{"compound": "Zn₂La", "space_group": "#74", "expt.": "volume 23.00 Å³/atom (diffraction)", "method": "r2SCAN", "volume per atom [Å3/atom]": 22.1}
{"compound": "InGaAlN3", "space_group": "Imm2", "system": "+2.4% biaxial strain in the (001) plane", "method": "PBEsol", "electron band mass [m_e]": 0.14}
{"compound": "wurtzite zinc selenide", "space_group": "#186", "system": "(0001) biaxial strain, ε = +1%", "expt.": "unstrained ZnSe (P63mc): volume 22.39 Å³/atom (diffraction)", "method": "Stillinger-Weber (force field)", "volume per atom [Å3/atom]": 23.0}
{"compound": "K₃NaH₄", "space_group": "#47", "method": "PBE", "polycrystalline transverse sound velocity [km s⁻¹]": 2.784, "elastic Debye temperature θD [K]": 332.6}
{"compound": "NiIrSi₂", "space_group": "#31", "method": "PBE", "enthalpy of formation [eV/atom]": -0.62}
{"compound": "thenardite (Na2SO4)", "space_group": "Fddd", "expt.": "volume 12.67 Å³/atom (diffraction)", "method": "PET-OMAD-S (machine-learned potential)", "volume per atom [Å3/atom]": 12.8}
{"compound": "magnesium alanate", "system": "two-dimensional structure, both in-plane lattice constants changed by +0.5%", "method": "r2SCAN", "electron band mass [m_e]": 0.40}
{"compound": "PbGe", "space_group": "#186", "system": "(112̄0) biaxial strain, ε = +0.75%", "method": "LDA (VWN)", "mean density of states in a window of roughly ±0.2 eV centred on EF [states/eV per atom]": 0.196, "mean Fermi speed [10⁵ m/s]": 4.864}
{"compound": "Ag₃SbSe₃", "space_group": "#161", "method": "PBE", "calculated band-gap energy [eV]": 0.52}
{"compound": "ruthenium tetroxide", "space_group": "#15", "system": "under 6 GPa pressure", "method": "PET-OMat-S+D3(BJ) (machine-learned potential)", "volume per atom [Å3/atom]": 12.7}
{"compound": "AlScN₂", "space_group": "#166", "method": "r2SCAN+rVV10", "remark": "doubtful: it includes the strain energy of another functional's geometry", "enthalpy of formation [eV/atom]": -1.83}
{"compound": "Al₆Ru₃Ti", "space_group": "#38", "system": "(010) biaxial strain, ε = +2%", "method": "PET-MAD-S 1.6 (machine-learned potential)", "volume per atom [Å3/atom]": 14.5}
{"compound": "Al7PAs5Sb", "space_group": "R3m", "method": "PET-OMAD-S (machine-learned potential)", "remark": "without LO-TO splitting", "highest optical phonon frequency at Γ [cm^-1]": 432}
{"compound": "NiRuGe₂", "space_group": "#4", "system": "(010) biaxial strain, ε = -3%", "method": "PBE", "remark": "doubtful", "mean density of states in a window of roughly ±0.2 eV centred on EF [states/eV per atom]": 0.172}
{"compound": "AgMo", "space_group": "#166", "method": "PBEsol", "remark": "without LO-TO splitting", "highest optical phonon frequency at Γ [cm^-1]": 203}
{"compound": "CdMgGe₂O₄", "space_group": "#99", "method": "r2SCAN+rVV10", "D_calc [g/cm³]": 5.437, "average nearest-neighbor distance ⟨dNN⟩ [angstrom]": 2.052, "a [angstrom]": 3.835, "lattice parameter c [angstrom]": 7.182, "average of the 4 shortest interatomic distances from the Ge site [angstrom]": 2.134}